Simulation summary

| Crystal | Space group | System | measured | Functional | Remark | Result |
|---|---|---|---|---|---|---|
| rhombohedral Al4C3 | - | +1.5% (11-20) biaxial strain, out-of-plane dimension fixed | - | HSE06 | - | theoretical smallest valence-to-conduction band gap at the same k-point 2.864 eV |
| NaScBi2O6 | R3 | biaxially strained by -1.5% in the (0001) plane | - | N12 | - | theoretical smallest valence-to-conduction band gap at the same k-point 1.018 eV |
| TiCoBi | F-43m | - | - | vdW-DF3-opt2 | - | theoretical smallest valence-to-conduction band gap at the same k-point 1.603 eV |
| MgZnCuInS4 | I-4 | - | - | r2SCAN+D4 | - | theoretical smallest valence-to-conduction band gap at the same k-point 1.390 eV |
| Ge2C | I-4m2 | - | - | HISS | doubtful | theoretical smallest valence-to-conduction band gap at the same k-point 0.821 eV |
| Zn2HgAsI3 | Pm | +1.6% biaxial strain in the (010) plane | - | HSE06 | - | theoretical smallest valence-to-conduction band gap at the same k-point 1.560 eV; energy relative to the unstrained structure 1.708 meV per atom; mean biaxial stress (tension positive) 0.461 GPa |
| Be2HgZnS4 | R3m | - | - | PBEsol | - | theoretical smallest valence-to-conduction band gap at the same k-point 1.120 eV |
| ordered PbS0.5Se0.5 | C2/m | biaxially strained by -1% in the (001) plane | unstrained PbS0.5Se0.5 (alloy, Fm-3m): band gap = 0.33 eV (300 K) | TASK | - | theoretical smallest valence-to-conduction band gap at the same k-point 1.325 eV |
| Sc2B2O4SeS | Cm | using the Y2B2O4SeS cell parameters | - | HSE06 | - | theoretical smallest valence-to-conduction band gap at the same k-point 3.206 eV |
| SnCdSe2 | P-4m2 | - | - | HSE06 | - | theoretical smallest valence-to-conduction band gap at the same k-point 1.044 eV |
| LiScNiSi | F-43m | +2.4% biaxial strain in the (001) plane | - | BLYP | - | theoretical smallest valence-to-conduction band gap at the same k-point 0.971 eV |
| ordered In0.5Al0.5P0.5As0.5 | R3m | external pressure of 1 GPa | - | optB86b-vdW | - | theoretical smallest valence-to-conduction band gap at the same k-point 1.177 eV |
| YTlSnI6 | P312 | using the YTlGeI6 cell parameters | - | PBE0 | - | theoretical smallest valence-to-conduction band gap at the same k-point 4.078 eV |
| Li2HfCl6 | P-31m | - | - | LDA | - | theoretical smallest valence-to-conduction band gap at the same k-point 3.872 eV |
| zinc blende BP | F-43m | uniaxial strain ε = +1% along [110] | BP (F-43m): smallest direct gap = 4.25 eV (film, photo- and electroreflectance) | B1WC | - | theoretical smallest valence-to-conduction band gap at the same k-point 4.279 eV |
| AgBS2 | I-42d | - | - | AM05 | - | theoretical smallest valence-to-conduction band gap at the same k-point 2.155 eV |
| SnZrCl6 | R-3 | - | - | HSE06 | - | theoretical smallest valence-to-conduction band gap at the same k-point 3.363 eV |
| Cd3SnS4 | I-42m | - | - | HSE06 | - | theoretical smallest valence-to-conduction band gap at the same k-point 2.382 eV |
| SbAlO2S | P4mm | - | - | r²SCAN | - | theoretical smallest valence-to-conduction band gap at the same k-point 2.906 eV |
| ZnGaNO | Pmc21 | using the ZnAlNO cell parameters | - | vdW-DF3-opt1 | - | theoretical smallest valence-to-conduction band gap at the same k-point 1.393 eV |
| CsCu2BiCl6 | R-3 | - | - | DD-RSH-CAM | - | theoretical smallest valence-to-conduction band gap at the same k-point 5.730 eV |
| RbScTe2 | P-3m1 | - | - | HSE12s | - | theoretical smallest valence-to-conduction band gap at the same k-point 2.035 eV |
| KAuS | Cmcm | - | - | LDA | - | theoretical smallest valence-to-conduction band gap at the same k-point 2.202 eV |
| GaAl4As2N3 | C2 | - | - | HISS+SOC | - | theoretical smallest valence-to-conduction band gap at the same k-point 2.594 eV |
| PdAg2Br6 | P-31m | - | - | GW (G0W0@HSE06) | - | theoretical smallest valence-to-conduction band gap at the same k-point 1.210 eV |
| ZnAl2O4 spinel | Fd-3m | under uniaxial strain of -2.25% in the [110] direction, other dimensions fixed | - | HSE06 | - | theoretical smallest valence-to-conduction band gap at the same k-point 6.067 eV; energy relative to the unstrained structure 5.931 meV per atom; axial stress under uniaxial loading (tensile positive) -9.109 GPa |
| HfZrPtSe6 | P3m1 | +1% (0001) biaxial strain, out-of-plane dimension fixed | - | sX-LDA | - | theoretical smallest valence-to-conduction band gap at the same k-point 1.016 eV; energy relative to the unstrained structure 2.294 meV per atom; mean biaxial stress (tension positive) 1.700 GPa |
| chalcopyrite ZnSiN2 | - | biaxially strained by -0.5% in the (001) plane | - | HSE06 | - | theoretical smallest valence-to-conduction band gap at the same k-point 4.823 eV |
| ordered Cd0.5Zn0.5Te | R3m | - | - | GW (G0W0@r2SCAN) | - | theoretical smallest valence-to-conduction band gap at the same k-point 1.832 eV |
| In2GaN3 | P-3m1 | uniaxial strain ε = +1.5% along [0001] | - | AM05 | - | theoretical smallest valence-to-conduction band gap at the same k-point 0.473 eV |
| SrPtO3 | Imma | biaxially strained by +2% in the (100) plane | - | HISS | - | theoretical smallest valence-to-conduction band gap at the same k-point 2.246 eV; energy relative to the unstrained structure 11.43 meV per atom; mean biaxial stress (tension positive) 7.390 GPa |
| 2H-ScCuO2 | P63/mmc | -3% uniaxial strain along [1-100], other dimensions held | unstrained ScCuO2 (3-layer polytype, R-3m): optical gap = 3.88 eV (powder, UV-vis absorption spectra) | HSE12 | - | theoretical smallest valence-to-conduction band gap at the same k-point 4.164 eV |